Simulation summary

crystal, symmetry, case, method, theoretical E_g (direct) [eV], observed
2H-WS2, P63/mmc, +1% biaxial strain in the (0001) plane, rev-vdW-DF2, 1.672, "WS2 (P63/mmc): smallest direct gap 1.97 eV (roughly, as the A exciton's energy, at an unstated temperature, by spectroscopic ellipsometry, on exfoliated multilayer flakes)"
cesium potassium selenide (CsKSe), P4/nmm, -, r2SCAN+rVV10, 2.436, -